First-principles data

compound & symmetry & case & experimental value & functional & result \\
\hline
rock-salt silver monochloride & Fm$\bar{3}$m, No. 225 & r2SCAN-optimized structure & band gap = 3.2 eV (298 K) & an optimally tuned hybrid with spin-orbit coupling & calculated E$_g$ 3.67 eV \\
cubic strontium dichloride & - & - & volume = 28.30 Å³/atom (diffraction) & r²SCAN-L & cell volume per atom 28.1 Å³ per atom \\
cobalt monoboride (CoB) & Pnma, No. 62 & - & - & LDA & net magnetization 0.00 μB/atom \\
marcasite-type ruthenium diarsenide & Pnnm, No. 58 & - & volume = 16.61 Å³/atom (diffraction) & rev-vdW-DF2 & cell volume per atom 17.0 Å³ per atom \\
KSb & P2$_1$/c, No. 14 & - & a = 7.156, b = 6.917, c = 13.355 Å (diffraction, on the paper's own axes) & MS2 & lattice constant a 7.263 Å; b-axis length 6.961 Å; c-axis length 13.498 Å; unit-cell angle β 115.54 deg \\
half-Heusler TiNiSn & F-43m & - & - & rVV10 & formation energy -0.48 eV/atom \\
MnPd & Pm-3m & - & volume = 15.63 Å³/atom (diffraction) & HSE06+D3 & cell volume per atom 14.6 Å³ per atom \\
Rh2TiSn & I4/mmm & - & - & GGA-PBEsol & formation energy -0.75 eV/atom \\
CsCl-type ruthenium monoaluminide & - & - & a = 2.992 Å (diffraction) & r²SCAN+D3 & lattice constant a 2.969 Å \\
YAlO3 & Pnma & - & - & r²SCAN & E$_{coh}$ 6.88 eV/atom \\
SnGaKSe$_4$ & I222, No. 23 & - & - & rev-vdW-DF2 & cell volume per atom 30.8 Å³ per atom \\
InGdBa$_2$Te$_5$ & Cmc2$_1$, No. 36 & - & - & LDA & calculated E$_g$ 0.61 eV \\
In$_2$Au & Fm$\bar{3}$m, No. 225 & - & - & rVV10 & bulk elastic modulus 50 GPa \\
tellurantimony (diantimony tritelluride) & - & geometry optimized at the r²SCAN+rVV10 level & band gap = 0.3 eV (rhombohedral) & PBEsol-1/2 & calculated E$_g$ 0.95 eV \\
alpha-ThSi2-type lanthanum disilicide & - & - & band gap = 0 eV (a metal, no gap) & PBE0 & calculated E$_g$ 0.00 eV \\
zinc-blende indium monoarsenide & - & - & shear modulus = 28 GPa, Young's modulus = 76 GPa (polycrystal), Poisson's ratio = 0.282 (isotropic average of measured elastic constants), C11 = 83.29 GPa (zincblende, 298 K, n-type, ultrasound), C12 = 45.26 GPa & vdW-DF2 & shear modulus of a randomly oriented polycrystal 20.9 GPa; orientation-averaged Young's modulus 52.7 GPa; aggregate Poisson's ratio 0.262; single-crystal elastic constant C11 55.3 GPa; single-crystal elastic constant C12 27.8 GPa; single-crystal elastic constant C13 27.8 GPa \\